DFT results

1. Cd4S3Se [C2/m]: SevenNet-l3i5 (machine-learned potential) ΔEf -0.50 eV/atom
2. Co2HfGa2 [I4/mmm]: PBE ΔEf -0.25 eV/atom
3. hexagonal MoReSe4 [P-6m2]: LDA (remark: doubtful: it includes the strain energy of another functional's geometry) ΔEf -0.35 eV/atom
4. rhombohedral ZrNb [R-3m]: PET-OMAD-S (machine-learned potential) ΔEf 0.23 eV/atom
5. orthorhombic ScIrPd [Imma]: PBEsol (remark: doubtful: it includes the strain energy of another functional's geometry) ΔEf -0.63 eV/atom
6. trigonal SnSi7C8 [P3m1]: MACE-MPA-0 (machine-learned potential) ΔEf -0.09 eV/atom
7. Ba2Sn [Pnma]: PBE ΔEf -0.61 eV/atom
8. monoclinic NaBiO3 [C2/m]: PBEsol ΔEf -1.17 eV/atom
9. hexagonal AlIn5N6 [P-6m2]: RPBE+D3 (remark: doubtful: it includes the strain energy of another functional's geometry) ΔEf 0.46 eV/atom
10. rhombohedral Bi3SbS6 [R3m]: r2SCAN (remark: doubtful: it includes the strain energy of another functional's geometry) ΔEf -0.36 eV/atom
11. cubic Rb4Br3Cl [Im-3m]: r²SCAN+D4 ΔEf -2.13 eV/atom
12. orthorhombic HfZrRe2Si2 [Amm2]: PET-OMAD-S (machine-learned potential) ΔEf -0.81 eV/atom
13. rhombohedral Be3MnAu3Hg [R3]: PET-OMat-S (machine-learned potential) ΔEf 0.03 eV/atom
14. orthorhombic InB3P4 [Amm2]: LDA (remark: doubtful: it includes the strain energy of another functional's geometry) ΔEf 0.49 eV/atom
15. TaNb3Se8 [Cmmm]: r2SCAN ΔEf -0.77 eV/atom
16. monoclinic PtPdNi2Ge4 [Pm]: PBEsol ΔEf -0.44 eV/atom
17. monoclinic LuScSi2O7 [C2]: PBEsol ΔEf -3.21 eV/atom
18. monoclinic Cs4V2S5 [Cm]: PET-OMat-S (machine-learned potential) ΔEf -0.92 eV/atom
19. VC [P63/mmc], started as wurtzite: PET-MAD-S 1.6 (machine-learned potential) ΔEf -0.53 eV/atom; vs expt.: VC (NaCl type, Fm-3m): formation enthalpy = -100.9 kJ/mol
20. tetragonal Na2TaNbO6 [P4/mmm]: r2SCAN ΔEf -2.79 eV/atom
21. SnGeC3 [R3m]: PBEsol ΔEf 1.03 eV/atom
22. monoclinic InAl3SbAs3 [Cm]: PBEsol ΔEf -0.29 eV/atom
23. orthorhombic CoSb2 [Pnnm]: SevenNet-l3i5 (machine-learned potential) (remark: doubtful: it relaxed to a cell whose proportions differ from the given one's by over 8%) ΔEf -0.19 eV/atom; vs expt.: CoSb2 (P21/c): formation enthalpy = -13 kcal/mol (single crystal, 298 K)
24. rhombohedral Pb2Si3C5 [R3m]: PBE ΔEf 0.73 eV/atom
25. cubic Lu2HgS4 [Fd-3m]: MACE-MPA-0 (machine-learned potential) ΔEf -1.53 eV/atom
26. tetragonal Zn5Se4Te [I-4m2]: PET-MAD-S 1.6 (machine-learned potential) ΔEf -0.80 eV/atom
27. tetragonal Ba2ScNbO6 [P4/mmm]: MACE-MPA-0 (machine-learned potential) ΔEf -3.17 eV/atom
28. rock-salt HfN [Fm-3m]: r2SCAN ΔEf -1.99 eV/atom; vs expt.: formation enthalpy = -374 kJ/mol (298 K)
29. KSc2AgS4 [P2/m]: PBEsol ΔEf -1.48 eV/atom
30. orthorhombic Cu2NiF4 [Imma]: PBE+U ΔEf -1.57 eV/atom
31. orthorhombic YW2Fe10 [Immm]: PBE ΔEf -0.01 eV/atom
32. trigonal LaLuO3 [P3m1]: PBEsol ΔEf -3.44 eV/atom